Calculated properties

Q: What does r2SCAN+U give for V3Cd2BaKO11 (space group P2_1/c)?
A: The mean atomic volume is 15.4 Å³ per atom.

Task: estimate the r²SCAN result for ScGdGe (space group I4/mmm).
Answer: mean atomic volume 23.6 Å³ per atom

Q: What does r²SCAN give for Ga2Hf5C3 (space group R-3m)?
A: The mean atomic volume is 15.5 Å³ per atom.

Task: estimate the r²SCAN result for Y2CS (space group P63/mmc).
Answer: mean atomic volume 19.2 Å³ per atom

Q: What does r2SCAN+U+rVV10 give for alpha-CuV2O6 (space group P-1)?
A: The mean atomic volume is 10.7 Å³ per atom.

Q: What does r²SCAN give for GdHIF (space group R-3m)?
A: The mean atomic volume is 19.7 Å³ per atom.

Task: estimate the HSE result for SnLi2N2 (space group P-3m1).
Answer: mean atomic volume 9.9 Å³ per atom

Q: What does HSE give for SnCu2Se2S (space group Cc)?
A: The mean atomic volume is 22.5 Å³ per atom.

Task: estimate the r2SCAN+rVV10 result for K2ThS3 (space group C2/m).
Answer: mean atomic volume 28.6 Å³ per atom

Task: estimate the r²SCAN result for NiHoGe3 (space group Cmmm).
Answer: mean atomic volume 17.6 Å³ per atom

Task: estimate the r²SCAN result for Ni9Fe2Sb (space group P-3m1).
Answer: mean atomic volume 11.5 Å³ per atom

Q: What does PBE0 give for AuSrO2 (space group C2/m)?
A: The mean atomic volume is 15.8 Å³ per atom.

Q: What does r²SCAN give for Co4DyB (space group P6/mmm)?
A: The mean atomic volume is 12.2 Å³ per atom.

Task: estimate the r²SCAN result for HgZnTeS (space group R3m).
Answer: mean atomic volume 27.1 Å³ per atom

Task: estimate the r²SCAN result for ZrSc3N3 (space group C2/m).
Answer: mean atomic volume 13.4 Å³ per atom

Q: What does r²SCAN give for PtNiGe2 (space group P2_1/m)?
A: The mean atomic volume is 14.9 Å³ per atom.

Task: estimate the r2SCAN+U result for Li3Co2GaO6 (space group P-3m1).
Answer: mean atomic volume 8.2 Å³ per atom

Task: estimate the r²SCAN result for Cu2BaSe2 (space group I4/mmm).
Answer: mean atomic volume 21.5 Å³ per atom
As measured, it has a volume of 21.52 Å³/atom (diffraction).

Task: estimate the r²SCAN result for Al9Mn3Ca (space group C2/m).
Answer: mean atomic volume 16.0 Å³ per atom

Q: What does r²SCAN give for vanadium arsenide (space group Cmcm)?
A: The mean atomic volume is 16.4 Å³ per atom.

Q: What does GGA-PBEsol give for SnAgF6 (space group P-1)?
A: The mean atomic volume is 15.2 Å³ per atom.
Measurements on it find a volume of 14.73 Å³/atom (diffraction).

Q: What does r2SCAN+rVV10 give for In3La2Ca (space group P-3m1)?
A: The mean atomic volume is 29.7 Å³ per atom.

Task: estimate the r²SCAN result for Sr3SiO (space group Pnma).
Answer: mean atomic volume 25.6 Å³ per atom
As measured, Sr3SiO (Pnma) has a volume of 25.54 Å³/atom (diffraction).

Q: What does r²SCAN give for ZnHg2Te3 (space group Cc)?
A: The mean atomic volume is 32.9 Å³ per atom.

Q: What does r²SCAN give for Sc2NaAsTe2 (space group P-3m1) (no spin)?
A: The mean atomic volume is 25.7 Å³ per atom.

Q: What does r2SCAN+rVV10 give for BaSb2O(BO3)2 (space group P63/m)?
A: The mean atomic volume is 13.6 Å³ per atom.

Task: estimate the r²SCAN result for Zr2YN2 (space group Immm).
Answer: mean atomic volume 16.0 Å³ per atom

Q: What does r²SCAN give for MgCaBa (space group I4mm)?
A: The mean atomic volume is 42.5 Å³ per atom.

Q: What does r²SCAN give for GaZnAgS3 (space group I-42d)?
A: The mean atomic volume is 20.8 Å³ per atom.

Q: What does HSE give for In4Bi2Se9 (space group P-3c1)?
A: The mean atomic volume is 27.4 Å³ per atom.

Task: estimate the rev-vdW-DF2 result for Sb4O5Br2 (space group P2_1/c).
Answer: mean atomic volume 21.1 Å³ per atom
In the lab, Sb4O5Br2 (P21/c) shows a volume of 20.61 Å³/atom (293 K, diffraction).

Q: What does r²SCAN give for Ag2CaSi2 (space group I4/mmm)?
A: The mean atomic volume is 19.0 Å³ per atom.